[r²SCAN] tetragonal CrO6Os in P4/mbm, under biaxial strain of -0.5% in the (001) plane: volume = 11.8 Å³ per atom
[GGA-PBEsol] BaSrTi2O6 in Imm2, +0.75% biaxial strain in the (001) plane: volume = 12.4 Å³ per atom
[GGA-PBE] tetragonal Fe3MnNi3Pd in P4mm, uniaxial strain ε = +0.5% along [110]: lattice constant a = 2.624 Å, lattice constant c = 14.24 Å, density = 8.557 g/cm³, mean distance to the nearest neighbour = 2.531 Å, shortest distance from Pd to its first shell of neighbours = 2.624 Å, longest distance from Pd to its first shell of neighbours = 2.741 Å
[HSE] Pb2SSe, free-standing 2D crystal: calculated band gap = 1.98 eV
[GGA-PBEsol] hexagonal N3NbZr2 in P-6: density of states within about 0.2 eV of the Fermi level = 0.625 states/eV per atom
[GGA-PBEsol] D022 tantalum trialuminide in I4/mmm: bulk modulus = 139 GPa
[SevenNet-0 (machine-learned potential)] Ba2PbSn3O9 in P4/mmm: elastic constant C44 = 74.91 GPa, Poisson's ratio (Hill average) = 0.263, longitudinal speed of sound in a polycrystal = 5.713 km/s, transverse speed of sound in a polycrystal = 3.241 km/s, elastic Debye temperature = 440.2 K
[mBJ] triclinic AlGaIn2S6 in P1 (remark: doubtful): hole mass (harmonic mean over directions) = 1.247 m_e
[GGA-PBEsol] PbSi3CGe3 in Pmm2: energy of formation = 0.29 eV per atom
[GGA-PBE] rhombohedral Cu2GaO8Sc3 in R-3m, under biaxial strain of +1.5% in the (11-20) plane: net moment = 0.14 μB per atom
[HSE06@PBE] MgZnF4 in I41/amd: calculated smallest direct gap = 6.621 eV
[GGA-PBE] orthorhombic CMn4MoSi in Cmc2_1: lattice constant a = 10.16 Å, lattice constant b = 8.040 Å, lattice constant c = 7.626 Å
[GGA-PBEsol] cubic Cd2LiPt in Fm-3m, constrained to the LiPtGa2 lattice: density of states within about 0.2 eV of the Fermi level = 0.276 states/eV per atom, mean Fermi velocity = 11.78 10⁵ m/s, Drude plasma energy (mean over directions) = 8.589 eV, resistivity times mean free path, ρλ (mean over directions) = 8.193 10⁻¹⁶ Ω m²
[mBJ] Pb2HfTiO6 in Fm-3m, +2.4% uniaxial strain along [110], other dimensions held: mean electron mass = 1.16 electron masses
[r²SCAN] anatase titanium dioxide in I4_1/amd: calculated band gap = 2.47 eV [observed: band gap 3.2 eV (anatase, bulk value)]
[r²SCAN] wurtzite cadmium selenide: volume = 29.0 Å³ per atom [observed: volume 28.05 Å³/atom (diffraction)]
[GGA-PBE] monoclinic Ge2Ni3PtSi2 in Pm, uniaxial strain ε = +0.5% along [010]: density of states within about 0.4 eV of the Fermi level = 0.303 states/eV per atom
[GFN1-xTB (tight binding)] tetragonal AlGaP2 in P-4m2, uniaxial strain ε = +1.6% along [100]: energy relative to the unstrained cell = 1.734 meV/atom, uniaxial stress, positive in tension = 1.566 GPa
[GGA-PBE] rhombohedral AlGaSb2 in R3m: lattice constant a = 4.403 Å, lattice constant c = 21.56 Å, density = 4.683 g/cm³, mean distance to the nearest neighbour = 2.695 Å
[RPBE] Sc5GaN6 in P2/m: energy of formation = -1.39 eV per atom
[GGA-PBE] Ge4Te3Se in Pm-3m: volume = 25.9 Å³ per atom
[GGA-PBEsol] hexagonal B4Rh5 in P6_3/mmc (remark: doubtful): density of states within about 0.4 eV of the Fermi level = 0.324 states/eV per atom
[PW91] monoclinic Ge2SSe in P2_1/m: mean electron mass = 0.26 electron masses
[PBE+U] orthorhombic CaGdPtSi3 in Fmmm: largest spin moment on one atom = 6.910 μB
[LDA] 2H-WSe2 in P63/mmc: volume = 19.5 Å³ per atom [observed: volume 20.15 Å³/atom (diffraction)]
[GGA-PBEsol] orthorhombic GaIn3P4 in Pmmm, at a pressure of 1.5 GPa (remark: doubtful): density of states within about 0.2 eV of the Fermi level = 0.365 states/eV per atom
[TPSS] TaNbSi2 in R-3m (remark: doubtful: it includes the strain energy of another functional's geometry): energy of formation = -0.12 eV per atom
[LDA] orthorhombic O4TiW in Cmmm, under biaxial strain of -1% in the (010) plane: density of states within about 0.2 eV of the Fermi level = 0.592 states/eV per atom
[PET-OMAD-S (machine-learned potential)] Sn3GeSi2N8 in C2, +1.6% uniaxial strain along [010]: volume = 12.5 Å³ per atom
[GGA-PBEsol] trigonal CoFe2Ge2Mn in P3m1: energy of formation = -0.21 eV per atom
[GGA-PBEsol] CuAu-ordered GaAlAs2 in P-4m2, +2% biaxial strain in the (001) plane, other dimensions held: lowest optical phonon at the zone centre (negative if imaginary) = 86.29 cm⁻¹
[RPBE] RhRu2Al3 in P-3m1: density of states within about 0.2 eV of the Fermi level = 0.535 states/eV per atom